Computed values

[SCAN+rVV10] tetragonal RhAl5 [No. 140], neutral aluminum monovacancy (V(Al)) (9-fold site), 48-atom cell, Al-rich (remark: doubtful: it includes the strain energy of another functional's geometry): formation energy E_f = 1.63 eV
[PET-OMat-S (machine-learned potential)] tetragonal Au4In [No. 87] (remark: without LO-TO splitting): highest phonon wavenumber at q = 0 (without LO–TO splitting) = 120 1/cm
[MACE-MPA-0 (machine-learned potential)] rhombohedral Sc4CuAg3O8 [No. 166]: E_form = -2.42 eV per atom
[r2SCAN-L] monoclinic potassium niobium oxide [No. 6], zirconium dopant on a potassium site (Zr(K)), 1 in 6 (remark: doubtful: the moment doesn't fit the electron count, so bands are partly filled on this k-mesh): net spin magnetic moment per cell = 0.667 μ_B, maximum site-projected spin moment = 0.117 μ_B
[SOGGA] monoclinic Ca3Zn2Si4 [No. 12], (010) face, 8.2 Å film: theoretical band gap = 0.00 eV
[v2-sregTM] Co2AlGe2 [P-3m1], (0001) surface, 9.4 Å film: average DOS within approximately ±0.2 eV of the Fermi level = 0.403 states/eV per atom
[DFT (LDA)] trigonal tantalum digermanide [No. 153], molybdenum dopant on a tantalum site (Mo(Ta)), 1 in 9: average DOS within approximately ±0.4 eV of the Fermi level = 0.328 states/eV per atom
[DFT-PBEsol] hexagonal Ta2WN3 [No. 187]: lowest optical-branch frequency at the BZ center (negative for an imaginary mode) = 118.2 1/cm
[hybrid DFT (HSE06)] HgSe [Pmmn]: theoretical band gap = 0.33 eV; vs measured: HgSe (F-43m): band gap = 0.0 eV (zero-gap material)
[HISS+SOC] orthorhombic scandium vanadate [No. 63], tantalum dopant on a vanadium site (Ta(V)), 1 in 6: theoretical maximum gap around the Fermi energy = 5.670 eV, theoretical HOMO-LUMO gap = 5.670 eV; vs measured: undoped ScVO4 (I41/amd): optical gap = 3.49 eV (77 K, lowest band of the luminescence excitation spectrum)
[hybrid DFT (HSE06)] rhombohedral Ca2LaBiO6 [No. 148], (11-20) face, 12.0 Å film: IP = 6.53 eV
[PET-MAD-S 1.6 (machine-learned potential)] Ga6SbAs5 [P31m], (10-10) surface, 6.1 Å film: surface formation energy = 0.63 J m⁻²
[rev-vdW-DF2] Co3CuS8 [R-3], Te substituting for S (next to 3 Co and 1 S), 1 in 16 (remark: doubtful: it includes the strain energy of another functional's geometry): energy of substitution = 1.26 eV
[HISS+SOC] monoclinic Pb4AsI5 [No. 12], (100) face, 9.6 Å film: EA = 4.41 eV
[DFT-PBEsol] BeTlCl3 [C2/m], (110) surface, 6.8 Å film: IP = 6.97 eV
[DFT (r2SCAN)] Au2Al, film, in (001) orientation,, about 11 Å thick, with Zn for the outermost Au: average DOS within approximately ±0.2 eV of the Fermi level = 0.384 states/eV per atom
[DFT (LDA)] NaAgAl2Se4 [I-4] (remark: doubtful: it includes the strain energy of another functional's geometry): excess enthalpy over a mechanical mixture of I-42d AgAlSe2 and I-42d NaAlSe2 = 17.45 meV atom⁻¹
[DFT (LDA)] stannite-type Cu2HgSnTe4, tungsten dopant on a tin site (W(Sn)), 1 in 4 (remark: doubtful: it includes the strain energy of another functional's geometry): energy of substitution = 2.62 eV
[r2SCAN+rVV10] magnesium metasilicate perovskite, iron dopant on a magnesium site (Fe(Mg)), 1 in 8: net spin magnetic moment per cell = 4 μ_B, maximum site-projected spin moment = 3.504 μ_B
[sX-LDA] InAl2P2Sb [I-4m2], (100) surface, 6.2 Å film: IP = 5.24 eV
[r2SCAN-L] trigonal Hf2ZrTiS8 [No. 156], neutral sulfur monovacancy (V(S)) (site 8 of 8), 36-atom cell (remark: doubtful: the moment doesn't fit the electron count, so bands are partly filled on this k-mesh): theoretical maximum gap around the Fermi energy = 0.258 eV, theoretical HOMO-LUMO gap = 0.000 eV
[vdW-DF3-opt1] hexagonal LaYPd4Al2 [No. 187], neutral palladium self-interstitial (Pd(i)), 32-atom cell, from the pure elements (remark: doubtful: it includes the strain energy of another functional's geometry): formation energy E_f = -0.68 eV
[DFT-PBEsol] orthorhombic Zr2PtSi2 [No. 71]: theoretical band gap = 0.00 eV
[PET-MAD-S 1.6 (machine-learned potential)] BaZn2Al4Ga [Immm]: atomic volume = 19.9 Å³ per atom
[SevenNet-0 (machine-learned potential)] Rh5Zn4Si [P4/mmm] (remark: without LO-TO splitting): highest phonon wavenumber at q = 0 (without LO–TO splitting) = 289 1/cm
[LAK] half-Heusler TiPtGe, lutetium dopant on a titanium site (Lu(Ti)), 1 in 8 (remark: doubtful: the moment doesn't fit the electron count, so bands are partly filled on this k-mesh): net spin magnetic moment per cell = 0.559 μ_B, maximum site-projected spin moment = 0.076 μ_B
[DFT-PBEsol] monoclinic Ta2WMo6 [No. 12], (100) face, 12.2 Å film: average DOS within approximately ±0.2 eV of the Fermi level = 0.663 states/eV per atom
[hybrid DFT (HSE06)] orthorhombic Zr2Ti3NbN6 [No. 25]: average DOS within approximately ±0.4 eV of the Fermi level = 0.341 states/eV per atom
[DFT (r2SCAN)] rhombohedral CoAg3Al3 [No. 160], (11-20) face, 7.1 Å film: net magnetization = 0.25 Bohr magnetons per atom
[DFT-PBEsol] tetragonal Fe3Pt2Ni [No. 123], (110) face, 3.7 Å film: surface formation energy = 2.48 J m⁻²
[HSEsol] Sr2ZnSeO6 [Fm-3m] (remark: doubtful): orientationally averaged effective hole mass (harmonic average) = 1.079 mₑ
[r2SCAN+D3(BJ)-ATM+SOC] monoclinic AgAl [No. 11], (001) face, 19.9 Å film (remark: doubtful: it includes the strain energy of another functional's geometry): surface formation energy = 1.19 J m⁻²